DFT results

[MACE-MPA-0 (machine-learned potential)] Mg₃Cd₄S₅Se₂ (space group R3m, #160): compression modulus = 49 GPa
[GGA-PBEsol] Al₄AsSb₃ (space group P3m1, #156): compression modulus = 57 GPa
[PET-OMAD-S (machine-learned potential)] chalcopyrite CdSiSb₂: compression modulus = 49 GPa
[GGA-PBEsol] Ti₆In₂CN (space group Fm3̄m, #225): compression modulus = 164 GPa
[GGA-PBEsol] Be4SiC3N8 (space group C2): compression modulus = 108 GPa
[HSE12] Mn2FeGa (space group F-43m) (remark: doubtful): compression modulus = 84 GPa
[SevenNet-0 (machine-learned potential)] MgGaAlS₂Te₂ (space group P1, #1): compression modulus = 29 GPa
[r²SCAN] Co₉AlGa₂ (space group Immm, #71): compression modulus = 183 GPa
[PET-OMat-S (machine-learned potential)] LaTi₂AlC (space group P4/mmm, #123): compression modulus = 96 GPa
[PET-MAD-S 1.6 (machine-learned potential)] B₇P₂As₃Sb₂ (space group R3m, #160): compression modulus = 133 GPa
[PET-OMAD-S+D3(BJ) (machine-learned potential)] Sc₂Se₂Te (space group Immm, #71): compression modulus = 49 GPa
[GGA-PBEsol] BaMgAu₂Al₂ (space group P3̄m1, #164): compression modulus = 65 GPa
[MACE-MPA-0 (machine-learned potential)] HgMg3O4 (space group P-4m2): compression modulus = 100 GPa
[rVV10] BClBrI (space group P21/m): compression modulus = 9 GPa
[GGA-PBEsol] Ca4GeS5 (space group I4): compression modulus = 59 GPa
[PET-OMat-S (machine-learned potential)] PbMnF₆ (space group R3̄m, #166): compression modulus = 55 GPa
[GGA-PBEsol] SrInAlSe4 (space group P4/nbm): compression modulus = 31 GPa
[GGA-PBEsol] Ni2B (space group P63/mmc): compression modulus = 229 GPa [experiment: Ni2B (I4/mcm): bulk modulus 236.8 GPa (powder, high-pressure X-ray diffraction)]
[SevenNet-l3i5 (machine-learned potential)] TiAgCu (space group I4mm, #107): compression modulus = 123 GPa
[PET-MAD-S 1.6 (machine-learned potential)] SnSiGe₅C (space group Pm, #6): compression modulus = 74 GPa
[GGA-PBEsol] MgRh₂In (space group Fm3̄m, #225): compression modulus = 157 GPa
[MACE-MPA-0 (machine-learned potential)] Ti3NbC2N2 (space group Cmmm): compression modulus = 301 GPa
[GGA-PBEsol] scandium niobate (ScNbO₄) (space group Pnc2, #30): compression modulus = 165 GPa
[HSE] LaMo₂Si₂C (space group P4/mmm, #123): compression modulus = 183 GPa
[PET-MAD-S 1.6 (machine-learned potential)] CsRb₂Ir₃S₆ (space group Cm, #8): compression modulus = 71 GPa
[r²SCAN] GaAlAsN (space group P3m1, #156): compression modulus = 101 GPa
[GGA-PBEsol] B2 CaPd: compression modulus = 64 GPa
[MACE-MPA-0 (machine-learned potential)] FeCr₂SnO₆ (space group R3, #146): compression modulus = 179 GPa
[PET-OMat-S (machine-learned potential)] Ag2ZnSiTe4 (space group I-42m): compression modulus = 40 GPa
[MACE-MPA-0 (machine-learned potential)] gallium tantalate (GaTaO₄) (space group Cmmm, #65): compression modulus = 173 GPa
[PET-MAD-S 1.6 (machine-learned potential)] ScZrSi₂Sb₂ (space group P4mm, #99): compression modulus = 90 GPa
[GGA-PBEsol] RbNaAuSb (space group Ama2, #40): compression modulus = 20 GPa